Calculated properties

When a (010) slab of cobalt nickel boride (CoNiB2) (space group Amm2) (5.8-Å-thick slab) is calculated with PBEsol, the E_surf is 3.2 J m-2.
We ran HSE03 on Ge2STe (010) (space group Cm) (8.1-Å-thick slab) and found that its calculated lowest direct bandgap is 1.465 eV.
When a (111) film of CoSi2 (about 12 Å thick) is calculated with PW91, the mean density of states in a window of roughly ±0.2 eV centred on EF is 0.529 states/eV per atom.
We ran PBE on NiFe intermetallic (space group C2/m) and found that its magnetization M is 1.6 μ_B/atom. Experimentally, NiFe (alloy, Fm-3m) has a saturation moment per atom of 1.64 μB (magnetic induction).